Task: estimate the DFT (r2SCAN) result for triclinic ordered Mg0.2Zn0.4Cd0.4Te [P1, no. 1].
Answer: bulk modulus B 43 GPa

Task: estimate the DFT (r2SCAN) result for rhombohedral ordered Mg0.2Cd0.8Se [R3m, no. 160].
Answer: average electron effective mass 0.12 m_0

Task: estimate the DFT (PBEsol) result for Al6P2As3Sb [Pmm2] (remark: doubtful).
Answer: static εr 11.7

Q: What does DFT (PBEsol) give for tetragonal Pt2Au [I4/mmm, no. 139]?
A: The DOS within ~0.2 eV of EF is 1.270 states/eV per atom, the average electron speed at the Fermi level is 3.627 10⁵ m/s, the Drude plasma energy ħω_p averaged over directions is 6.347 eV, the in-plane Drude plasma frequency is 6.614 eV, the intraband plasma energy for polarisation parallel to the c axis is 5.776 eV and the direction-averaged resistivity scaling figure of merit (ρ0λ) is 6.216 10⁻¹⁶ Ω m².

Task: estimate the rVV10 result for CuBrCl [P21/m] (remark: doubtful).
Answer: net magnetic moment μ 0.13 μB/atom

Task: estimate the AM05 result for cubic Ni6In2N [Fm-3m, no. 225].
Answer: average volume per atom 11.7 Å³/atom

Task: estimate the rev-vdW-DF2 result for rhombohedral Bi2S2Se [R-3m, no. 166] (+1.6% uniaxial strain along [1-100]).
Answer: average volume per atom 27.6 Å³/atom

Q: What does DFT (r2SCAN) give for tetragonal AgTlGeSe4 [I-4, no. 82] (on the lattice of AgInGeSe4) (remark: without LO-TO splitting)?
A: The highest optical phonon frequency at Γ is 270 1/cm.

Q: What does DFT (r2SCAN) give for In4NP2As [P3m1] (on the lattice of In4NP2Sb) (remark: without LO-TO splitting)?
A: The highest optical phonon frequency at Γ is 482 1/cm.

Task: estimate the hybrid DFT (HSE06) result for Mg3PBr3 [Pm].
Answer: calculated lowest direct bandgap 2.878 eV

Q: What does DFT (PBEsol) give for rhombohedral ordered Cd0.8Hg0.2Se0.2Te0.8 [R3m, no. 160]?
A: The formation energy per atom is -0.36 eV atom⁻¹.

Q: What does GFN1-xTB (tight binding) give for beta-Sn [I41/amd] (-3% uniaxial strain along [110])?
A: The average volume per atom is 22.1 Å³/atom.
Experiment gives unstrained Sn (I41/amd) a volume of 27.06 Å³/atom (298 K, diffraction).

Q: What does DFT (r2SCAN) give for orthorhombic Rb2PdCl2FBr [Amm2, no. 38]?
A: The average volume per atom is 29.9 Å³/atom.

Q: What does DFT (r2SCAN) give for rhombohedral MgPb3S2Se2 [R3m, no. 160] (remark: without LO-TO splitting)?
A: The highest optical phonon frequency at Γ is 266 1/cm.

Q: What does DFT (PBEsol) give for tetragonal RbLi2BN2 [I4/mmm, no. 139] (on the lattice of KLi2BN2) (remark: without LO-TO splitting)?
A: The highest optical phonon frequency at Γ is 1688 1/cm.

Task: estimate the MACE-MPA-0 (machine-learned potential) result for tetragonal LaRhNiP2 [I-4m2, no. 119].
Answer: average volume per atom 16.1 Å³/atom

Task: estimate the DFT (r2SCAN) result for tetragonal MgBeSn2As4 [I-4, no. 82].
Answer: formation energy per atom -0.32 eV atom⁻¹

Q: What does hybrid DFT (HSE06) give for orthorhombic Al5Sb3Se3 [Pmm2, no. 25]?
A: The formation energy per atom is -0.57 eV atom⁻¹.

Task: estimate the r²SCAN+SOC result for cubic Ti6Nb2CN [Fm-3m, no. 225].
Answer: DOS within ~0.4 eV of EF 0.748 states/eV per atom and enthalpy of mixing ΔH_mix from the Pm-3m end members Ti3NbN and Ti3NbC -8.955 meV atom⁻¹

Task: estimate the r²SCAN+D3(BJ) result for trigonal Zr3S3Se2Te [P3m1, no. 156] (-2.4% biaxial strain in the (0001) plane).
Answer: strain along the (0001) plane normal 1.220 %

Q: What does EV93 give for RbLaTl2Br6 [R3]?
A: The hole eff. mass (directional harmonic avg.) is 1.510 m_0.

Task: estimate the r²SCAN+SOC result for Cs2SrMgI2Br4 [I4/mmm] (remark: doubtful: it includes the strain energy of another functional's geometry).
Answer: formation energy per atom -2.05 eV atom⁻¹

Q: What does DD-PBE0 give for cubic KSrHgAs [F-43m, no. 216] (on the lattice of KSrHgSb)?
A: The calculated lowest direct bandgap is 1.006 eV.

Task: estimate the HSE06+D3 result for 2H-GaS (+1% uniaxial strain along [11-20]).
Answer: calculated energy gap 2.46 eV
Experiment gives unstrained GaS (P63/mmc) a band gap of 2.5 eV.